{"formula": "Pb5ZnS3Te3", "sg": "P3m1", "case": "in the unit cell of Pb5CdS3Te3", "xc": "GW (G0W0@r2SCAN)", "onset energy of strong light absorption (abs. coeff. 10/μm) [eV]": 1.730, "reflectance R at λ = 589 nm [%]": 49.36, "RI at 589 nm": 5.393, "extinction coefficient at 589 nm": 1.316, "RI at 193 nm": 1.184, "extinction coefficient at 193 nm": 1.798}
{"formula": "Sn4SO7", "sg": "R3", "xc": "r2SCAN", "onset energy of strong light absorption (abs. coeff. 10/μm) [eV]": 3.309, "reflectance R at λ = 589 nm [%]": 17.98, "RI at 589 nm": 2.449, "extinction coefficient at 589 nm": 0.220, "RI at 193 nm": 2.102, "extinction coefficient at 193 nm": 0.905}
{"formula": "Li2Ge2S3", "sg": "C2/m", "xc": "HSE06", "onset energy of strong light absorption (abs. coeff. 10/μm) [eV]": 2.464, "reflectance R at λ = 589 nm [%]": 28.62, "RI at 589 nm": 3.292, "extinction coefficient at 589 nm": 0.164, "RI at 193 nm": 2.074, "extinction coefficient at 193 nm": 1.718}
{"formula": "Sr2SnO4", "sg": "P42/ncm", "case": "+1% uniaxial strain along [001], other dimensions held", "xc": "PBEsol0", "onset energy of strong light absorption (abs. coeff. 10/μm) [eV]": 6.055, "reflectance R at λ = 589 nm [%]": 8.405, "RI at 589 nm": 1.817, "extinction coefficient at 589 nm": 0.000, "RI at 193 nm": 2.161, "extinction coefficient at 193 nm": 0.218}
{"formula": "Ca2Si3O8", "sg": "C2/m", "xc": "HSE06", "onset energy of strong light absorption (abs. coeff. 10/μm) [eV]": 8.054, "reflectance R at λ = 589 nm [%]": 6.673, "RI at 589 nm": 1.697, "extinction coefficient at 589 nm": 0.000, "RI at 193 nm": 1.865, "extinction coefficient at 193 nm": 0.000}
{"formula": "cubic perovskite SrTiO3", "case": "shear strain of +3% between the [001] and [110] directions", "xc": "LAK", "onset energy of strong light absorption (abs. coeff. 10/μm) [eV]": 3.207, "reflectance R at λ = 589 nm [%]": 17.93, "RI at 589 nm": 2.469, "extinction coefficient at 589 nm": 0.000, "RI at 193 nm": 1.634, "extinction coefficient at 193 nm": 0.757, "measured": "unstrained SrTiO3 (Pm-3m): refractive index = 2.4028 (at 600 nm)"}
{"formula": "ZnSiP2", "sg": "Pna21", "xc": "TASK", "onset energy of strong light absorption (abs. coeff. 10/μm) [eV]": 3.441, "reflectance R at λ = 589 nm [%]": 26.17, "RI at 589 nm": 3.095, "extinction coefficient at 589 nm": 0.000, "RI at 193 nm": 2.222, "extinction coefficient at 193 nm": 2.621, "measured": "ZnSiP2 (I-42d): refractive index = 3.06 (at 900 nm, in the basal plane, 300 K)"}
{"formula": "AuAlS2", "sg": "R3m", "xc": "r2SCAN50", "onset energy of strong light absorption (abs. coeff. 10/μm) [eV]": 5.517, "reflectance R at λ = 589 nm [%]": 18.05, "RI at 589 nm": 2.477, "extinction coefficient at 589 nm": 0.000, "RI at 193 nm": 3.515, "extinction coefficient at 193 nm": 1.655}
{"formula": "calcite-type AlBO3", "xc": "RS-DDH", "onset energy of strong light absorption (abs. coeff. 10/μm) [eV]": 10.45, "reflectance R at λ = 589 nm [%]": 5.858, "RI at 589 nm": 1.639, "extinction coefficient at 589 nm": 0.000, "RI at 193 nm": 1.728, "extinction coefficient at 193 nm": 0.000}
{"formula": "Sc2S3", "sg": "Fddd", "xc": "r2SCAN", "onset energy of strong light absorption (abs. coeff. 10/μm) [eV]": 2.531, "reflectance R at λ = 589 nm [%]": 28.18, "RI at 589 nm": 3.263, "extinction coefficient at 589 nm": 0.036, "RI at 193 nm": 1.767}
{"formula": "ordered Cd0.75Hg0.25S", "sg": "Amm2", "case": "+1.5% biaxial strain parallel to (010)", "xc": "r2SCAN", "onset energy of strong light absorption (abs. coeff. 10/μm) [eV]": 2.527, "reflectance R at λ = 589 nm [%]": 19.99, "RI at 589 nm": 2.576, "extinction coefficient at 589 nm": 0.300, "RI at 193 nm": 2.142, "extinction coefficient at 193 nm": 1.179}
{"formula": "Bi2LaGaO6", "sg": "R3", "xc": "r2SCAN", "onset energy of strong light absorption (abs. coeff. 10/μm) [eV]": 3.544, "reflectance R at λ = 589 nm [%]": 18.37, "RI at 589 nm": 2.500, "extinction coefficient at 589 nm": 0.000, "RI at 193 nm": 2.205, "extinction coefficient at 193 nm": 1.516}
{"formula": "wolframite InTaO4", "sg": "P2/c", "xc": "PBEsol", "onset energy of strong light absorption (abs. coeff. 10/μm) [eV]": 4.087, "reflectance R at λ = 589 nm [%]": 16.47, "RI at 589 nm": 2.366, "extinction coefficient at 589 nm": 0.000, "RI at 193 nm": 1.913}
{"formula": "Cs2CdSbH", "sg": "P2_1/m", "case": "in the unit cell of Cs2CdAsH", "xc": "HSE12s", "onset energy of strong light absorption (abs. coeff. 10/μm) [eV]": 2.143, "reflectance R at λ = 589 nm [%]": 27.96, "RI at 589 nm": 3.197, "extinction coefficient at 589 nm": 0.370, "RI at 193 nm": 1.608, "extinction coefficient at 193 nm": 1.391}
{"formula": "AuCl3", "sg": "P2_1/c", "case": "ε_biax = +2.25% in the (001) plane, all other strains zero", "xc": "rMS-RPBEl", "onset energy of strong light absorption (abs. coeff. 10/μm) [eV]": 1.999, "reflectance R at λ = 589 nm [%]": 25.66, "RI at 589 nm": 2.835, "extinction coefficient at 589 nm": 0.741, "RI at 193 nm": 1.590, "extinction coefficient at 193 nm": 0.435}
{"formula": "HP-clinoenstatite MgSiO3", "case": "-1% biaxial strain parallel to (100)", "xc": "revTPSS", "onset energy of strong light absorption (abs. coeff. 10/μm) [eV]": 6.602, "reflectance R at λ = 589 nm [%]": 7.076, "RI at 589 nm": 1.725, "extinction coefficient at 589 nm": 0.000, "RI at 193 nm": 2.005, "extinction coefficient at 193 nm": 0.122, "measured": "unstrained MgSiO3 (clinoenstatite): refractive index = 1.66 (at 589 nm, single value)"}
{"formula": "Sb2TeO6", "sg": "Cmce", "xc": "HSE06", "onset energy of strong light absorption (abs. coeff. 10/μm) [eV]": 3.203, "reflectance R at λ = 589 nm [%]": 18.53, "RI at 589 nm": 2.512, "extinction coefficient at 589 nm": 0.005, "RI at 193 nm": 2.462, "extinction coefficient at 193 nm": 1.519}
{"formula": "K2PbSnGeS4", "sg": "Cm", "xc": "r2SCAN", "onset energy of strong light absorption (abs. coeff. 10/μm) [eV]": 1.660, "reflectance R at λ = 589 nm [%]": 27.37, "RI at 589 nm": 2.998, "extinction coefficient at 589 nm": 0.725, "RI at 193 nm": 1.211, "extinction coefficient at 193 nm": 1.870}
{"formula": "SrPbHf2O6", "sg": "Pmma", "case": "Pmma order with 67% unlike pairs", "xc": "HSE06", "remark": "doubtful", "onset energy of strong light absorption (abs. coeff. 10/μm) [eV]": 5.094}
{"formula": "AlSe", "sg": "Pnnm", "xc": "MN12-SX", "onset energy of strong light absorption (abs. coeff. 10/μm) [eV]": 3.381, "reflectance R at λ = 589 nm [%]": 21.56, "RI at 589 nm": 2.734, "extinction coefficient at 589 nm": 0.000, "RI at 193 nm": 2.535, "extinction coefficient at 193 nm": 2.385}
{"formula": "NaZnI3", "sg": "C2/m", "xc": "HSEsol", "onset energy of strong light absorption (abs. coeff. 10/μm) [eV]": 3.895, "reflectance R at λ = 589 nm [%]": 12.86, "RI at 589 nm": 2.118, "extinction coefficient at 589 nm": 0.000, "RI at 193 nm": 2.625, "extinction coefficient at 193 nm": 1.214}
{"formula": "α-Ga2O3", "sg": "R-3c", "case": "+2.25% shear strain between [11-20] and [1-100]", "xc": "HSE06", "onset energy of strong light absorption (abs. coeff. 10/μm) [eV]": 5.623, "reflectance R at λ = 589 nm [%]": 9.737, "RI at 589 nm": 1.907, "extinction coefficient at 589 nm": 0.000, "RI at 193 nm": 2.167, "extinction coefficient at 193 nm": 0.245, "measured": "Ga2O3 (R-3c): refractive index = 2.01 (film, 269 nm, at 633 nm, spectroscopic ellipsometry)"}
{"formula": "Cs2AgSbF6", "sg": "Fm-3m", "xc": "PBE0", "onset energy of strong light absorption (abs. coeff. 10/μm) [eV]": 5.076, "reflectance R at λ = 589 nm [%]": 6.333, "RI at 589 nm": 1.673, "extinction coefficient at 589 nm": 0.000, "RI at 193 nm": 1.805, "extinction coefficient at 193 nm": 0.763}
{"formula": "NaZrPO5", "sg": "C2/c", "case": "ε_biax = +3.6% in the (001) plane, all other strains zero", "xc": "PBEsol", "onset energy of strong light absorption (abs. coeff. 10/μm) [eV]": 4.527, "reflectance R at λ = 589 nm [%]": 9.850, "RI at 589 nm": 1.915, "extinction coefficient at 589 nm": 0.000, "RI at 193 nm": 1.721, "extinction coefficient at 193 nm": 0.662}